DFT results

At the r2SCAN level, the (010) surface of Zr2Ti2NbN5 (Immm) (6.6 Å film) (remark: doubtful: it includes the strain energy of another functional's geometry) shows a surface energy of 1.38 J/m^2.
At the r2SCAN level, ordered Si0.75Ge0.25 (#5) shows a density of 3.443 g cm⁻³, a ⟨dNN⟩ of 2.392 Å, a lattice constant a of 8.139 Å, a b-axis length of 8.111 Å, a unit-cell edge length c of 6.878 Å and a lattice parameter β (conventional cell) of 90.30 °.
At the PBE level, B substituting for C (next to 2 Hf and 4 Ta) in HfTa3C4 (Pm-3m) (1 in 16) (remark: doubtful) shows a substitution energy of 0.27 eV.
At the LAK level, a neutral manganese-on-silicon antisite in Mn3Si (#225) (calculated in a cell of 32 atoms) (remark: doubtful) shows a density of states within about 0.4 eV of the Fermi energy of 0.619 states/eV per atom, a spin polarisation of the electronic states near the Fermi level of 42.68 %, a net spin magnetic moment per cell of 52.69 μB and a maximum local spin moment of 3.075 μB.
At the PBE0@PBE level, a (110)-oriented ordered Ba0.5Sr0.5O surface (#123) (d_slab = 10.7 Å) shows an EA of 0.68 eV.
At the LDA level, the neutral phosphorus vacancy (next to 3 B and 1 Ga) in GaBP2 (#160) (28-atom supercell under +1% (0001) biaxial strain ({111} of the parent cubic lattice)) (remark: doubtful) shows a net spin magnetic moment per cell of 0.000 μB and a maximum local spin moment of 0.000 μB.
At the r2SCAN level, In3GaAl2P6 (P1) shows a hole conductivity effective mass (directional harmonic mean) of 0.265 m_e and an alloy formation enthalpy from the Imm2 parent compounds Ga2AlP3 and In2AlP3 of 7.258 meV per atom.
According to SevenNet-l3i5 (machine-learned potential), a nitrogen atom occupying an oxygen lattice site (4-fold site) in Ba2SrSn3O9 (#164) (1 in every 18 substituted) has a substitution energy of 4.90 eV.
At the optB88-vdW level, Nb5TeSeS2 (#8) (remark: doubtful: it includes the strain energy of another functional's geometry) shows an alloy formation enthalpy from the C2/m parent compounds Nb5Se2S2 and Nb5Te2S2 of 5.483 meV per atom.
At the PBE level, Pb6SSe3Te2 (#6) shows a theoretical maximum gap around the Fermi energy of 0.223 eV and a theoretical E_LUMO − E_HOMO of 0.223 eV.
At the PBEsol level, SrEuSi4 (#119) shows a density of 4.677 g cm⁻³, a ⟨dNN⟩ of 2.579 Å, a lattice constant a of 4.276 Å, a unit-cell edge length c of 13.67 Å and a mean interatomic distance between silicon and its 3 nearest neighbouring atoms of 2.375 Å.
At the r2SCAN level, the (010) surface of Rh2Sn (Pnma) (4.2 Å film) shows a WF of 4.69 eV.
In experiments on GeS0.5Se0.5 (alloy, Pnma), the band gap is 1.28 eV (optical absorption). At the rev-vdW-DF2 level, ordered GeS0.5Se0.5 (#11) shows a theoretical bandgap energy of 0.92 eV.
At the LDA level, BAs (P63/mmc) shows a formation energy of 0.43 eV atom⁻¹.
At the LDA level, a (001) film of SrS (about 9 Å thick, with Ca for the outermost Sr) shows a theoretical minimum direct energy gap of 2.361 eV.
At the PBE+D3(BJ) level, SnGeS2Se2 (#6) shows a mean interlayer d-spacing of 5.857 Å.
At the LDA level, a neutral tellurium self-interstitial in MoReS2Te2 (#44) (calculated in a cell of 24 atoms) shows a density of states within about 0.4 eV of the Fermi energy of 0.343 states/eV per atom.
At the PBE level, a (10-10)-oriented Al2Cu surface (#164) (d_slab = 12.3 Å) (remark: doubtful: it includes the strain energy of another functional's geometry) shows a surface energy of 1.13 J/m^2.
At the LDA level, a 2D sheet of TiSnS2Se2 (#12) (layer count 1) shows a formation energy of -0.75 eV atom⁻¹.
According to PBE, a neutral O vacancy (next to 2 Cu) in Sr2CuO3 (Immm) (30-atom cell) has a density of states within about 0.4 eV of the Fermi energy of 0.145 states/eV per atom.
According to HSE06@PBE, a (0001)-oriented phenacite-type Ge3N4 surface (d_slab = 4.7 Å) has a theoretical bandgap energy of 1.35 eV.
At the LDA level, a phosphorus atom occupying a sulfur lattice site in WMoS2Te2 (#187) (biaxially strained by -1.6% in the ordered crystal's own (0001) plane, 1 out of 8) (remark: doubtful) shows a net spin magnetic moment per cell of 0.292 μB and a maximum local spin moment of 0.032 μB.
At the PET-OMat-S (machine-learned potential) level, HfPdBi (#107) shows a lowest optical phonon frequency at Γ (imaginary shown as negative) of 47.51 1/cm.
In experiments on GaSe (P63/mmc), the band gap is 3.5 eV (film, doped, 1 layer, 77 K, scanning tunnelling spectroscopy). At the GLLB-SC level, a 2D sheet of 2H β-GaSe (3 ML) shows a theoretical bandgap energy of 2.18 eV.
At the PBEsol level, Pd3Pt5 (I4/mmm) shows a density of 18.18 g cm⁻³, a ⟨dNN⟩ of 2.754 Å, a lattice constant a of 5.508 Å, a unit-cell edge length c of 7.797 Å, a mean interatomic distance between platinum and its 12 nearest neighbouring atoms of 2.755 Å and a mean interatomic distance between palladium and its 12 nearest neighbouring atoms of 2.755 Å.
According to PBE0@PBE, a (0001)-oriented K3P surface (#194) (d_slab = 19.4 Å) has a theoretical bandgap energy of 1.58 eV.
At the PBE level, a (001)-oriented Hf2TiC3 surface (#71) (d_slab = 19.1 Å) (remark: doubtful: it includes the strain energy of another functional's geometry) shows a surface energy of 3.61 J/m^2.
According to r2SCAN, Hf2SiGeO8 (#42) (remark: doubtful: it includes the strain energy of another functional's geometry) has a formation energy of -2.91 eV atom⁻¹.
At the PBE+D3(BJ) level, ordered Al0.5Ga0.5P (#115) shows an alloy formation enthalpy from the F-43m parent compounds AlP and GaP of 3.592 meV per atom.
At the LDA level, YSiGeTaO8 (#82) shows a formation energy of -3.05 eV atom⁻¹.
At the HSE06@PBE level, InGa2AlO6 (#146) shows a theoretical maximum gap around the Fermi energy of 3.948 eV and a theoretical E_LUMO − E_HOMO of 3.948 eV.
At the PBE level, Fe substituting for Ga (next to 1 Ga, 2 Se and 1 Te) in Ga3Te2Se (C2/m) (1 in 18) (remark: doubtful: it includes the strain energy of another functional's geometry) shows a substitution energy of 2.19 eV.